First-principles data

Within DFT-LDA, tetragonal LaCo2B2 (No. 139) ((001) in-plane biaxial strain of -0.8%) is found to have a V/N of 12.5 A^3/atom.

tetragonal Ba3HfNb2O9 (No. 123) was studied in MACE-MPA-0 (machine-learned potential), where its V/N equals 14.5 A^3/atom.

Within r²SCAN+D3(BJ), orthorhombic ordered Ba0.5Ca0.5ZrO3 (No. 44) is found to have a V/N of 13.9 A^3/atom.

Within DFT (PBEsol), trigonal Ti2WN3 (No. 164) is found to have a V/N of 9.5 A^3/atom.

Within DFT (PBEsol), rhombohedral BiMn2SbO6 (No. 146) is found to have a V/N of 12.1 A^3/atom.

Within DFT (PBEsol), trigonal ordered Al0.5Ga1.5NP (No. 156) ((0001) in-plane biaxial strain of +0.8%) is found to have a V/N of 15.7 A^3/atom.

tetragonal Ni3Al5 (No. 123) ((001) in-plane biaxial strain of -1%) was studied in PET-MAD-S 1.6 (machine-learned potential), where its V/N equals 12.7 A^3/atom.

In the lab, ZrO2 (P21/c) shows a volume of 11.73 Å³/atom (298 K, diffraction). Within r²SCAN+rVV10, baddeleyite (zirconium oxide) is found to have a V/N of 11.7 A^3/atom.

trigonal CuPtS2 (No. 164) was studied in DFT (PBEsol), where its V/N equals 15.5 A^3/atom.

LiPt4Au2Cd (Pmmm) (+1.2% biaxial strain in the (001) plane) was studied in DFT-LDA, where its V/N equals 15.4 A^3/atom.

cubic ordered Mg0.75Zn0.25O (No. 221) was studied in AM05, where its V/N equals 9.6 A^3/atom.

In the lab, CaTiO3 (Pnma) shows a volume of 11.18 Å³/atom (diffraction). tetragonal calcium titanium oxide (No. 99) was studied in DFT (PBEsol), where its V/N equals 11.6 A^3/atom.

When CuAlO2 (R-3m) is measured, the volume is 10.04 Å³/atom (diffraction). tetragonal copper(I) aluminate (No. 99) was studied in DFT-LDA, where its V/N equals 10.1 A^3/atom.

La2Sn2O7 (Fd-3m) (-1.5% biaxial strain in the (001) plane) was studied in DFT (PBEsol), where its V/N equals 13.7 A^3/atom.

Zr6Au2Cu (C2/m) was studied in DFT (PBE), where its V/N equals 20.8 A^3/atom.

Within DFT (PBEsol), orthorhombic Hf2ZrSiO8 (No. 25) is found to have a V/N of 10.5 A^3/atom.

Within DFT (r2SCAN), rhombohedral TaW6Mo (No. 166) is found to have a V/N of 16.1 A^3/atom.

Within PET-OMat-S (machine-learned potential), orthorhombic NbTiV2Si4 (No. 47) ((010) in-plane biaxial strain of -2%) is found to have a V/N of 13.9 A^3/atom.

When PbFCl (P4/nmm) is measured, the volume is 20.32 Å³/atom (diffraction). Within DFT (PBEsol), matlockite (PbFCl) (P4/nmm) is found to have a V/N of 19.8 A^3/atom.

Within DFT (PBE), orthorhombic Ga2AlP3 (No. 36) (Cmc21-ordered, unlike-pair fraction 56%) is found to have a V/N of 21.2 A^3/atom.

Within rVV10, tetragonal Sn3MgO4 (No. 99) is found to have a V/N of 18.3 A^3/atom.

When Au (Fm-3m) is measured, the volume is 16.88 Å³/atom (293 K, diffraction). 4H-gold was studied in revPBE, where its V/N equals 18.6 A^3/atom.

Within DFT (PBE), monoclinic InGa2N3 (No. 8) ((100) in-plane biaxial strain of -1%) is found to have a V/N of 13.0 A^3/atom.

Hg2SSe (P-4m2) (+0.5% uniaxial strain along [001]) was studied in DFT (PBE), where its V/N equals 29.4 A^3/atom.